| Formula | Space group | System | Method | Remark | Result | experiment |
|---|---|---|---|---|---|---|
| rhombohedral F6 In1 Sc1 | R-3 | - | r2SCAN meta-GGA | - | maximum phonon frequency at Γ (simulation cell) 618.6 cm⁻¹; mixing enthalpy with respect to R-3c InF3 and R-3c ScF3 1.135 meV per atom | - |
| 1T-nickel ditelluride | P-3m1 | (11-20) surface, 9.6 Å thin film | DFT (PBEsol) | - | work function Φ 4.7 eV | NiTe2 (P-3m1): work function = 4.5 eV (single crystal, (0001) face, 300 K, low-energy cutoff in two-photon photoemission) |
| rhombohedral Bi1 Sb1 Sn1 Te4 | R3m | freestanding sheet, 1-layer slab | rev-vdW-DF2 | - | conduction band minimum below the vacuum level 4.5 eV | - |
| hexagonal Re1 Ru3 | P6_3/mmc | neutral Re monovacancy (V_{Re}), 24-atom simulation cell | DFT (PBEsol) | - | average DOS within approximately ±0.4 eV of the Fermi level 0.892 states/eV per atom | - |
| Co4HfZrGe4 | Cmmm | - | DFT (PBEsol) | - | E_form -0.5 eV per atom | - |
| tetragonal tungsten silicide | I4/mmm | (110) surface, 11.4 Å thin film | vdW-DF-C09 | doubtful: it includes the strain energy of another functional's geometry | specific surface energy 2.8 J/m² | - |
| rhombohedral Bi1 Li5 | R32 | - | vdW-DF-cx | - | average DOS within approximately ±0.2 eV of the Fermi level 0.391 states/eV per atom | - |
| orthorhombic Cd1 Hg4 Se4 Te1 | Imm2 | Zn incorporated on the Hg sublattice (Zn_{Hg}) (site 4 of 4), substitution level 1/12 | DFT (PBE) | - | substitution energy E_sub -0.9 eV | - |